With GFN1-xTB (tight binding), we obtain for 27R-carborundum (under uniaxial strain of +2% in the [11̄00] direction, other dimensions fixed) a CBM effective mass of 0.58 mₑ. In experiments on unstrained SiC (α, wurtzite, P63mc), the electron mass is 0.6 m_e.
Calculations on zinc-blende cadmium(II) selenide in F4̄3m (uniaxial strain ∥ [001]: +1.5%) with B3LYP yield a theoretical band gap of 1.52 eV. Experimentally, unstrained CdSe (zincblende, F-43m) has a band gap of 1.67 eV.
Calculations on monoclinic LiYO₂ (uniaxial strain ∥ [010]: -2.4%) with PBEsol (remark: doubtful) yield a directional harmonic mean hole mass ⟨1/m_h*⟩⁻¹ of 1.462 mₑ.
Calculations on breithauptite (nickel monoantimonide) (biaxial ε_∥ = +2%, (0001) plane) with PBEsol yield a V/N of 17.2 Å^3/atom. Measurements on unstrained NiSb (P63/mmc) find a volume of 17.22 Å³/atom (diffraction).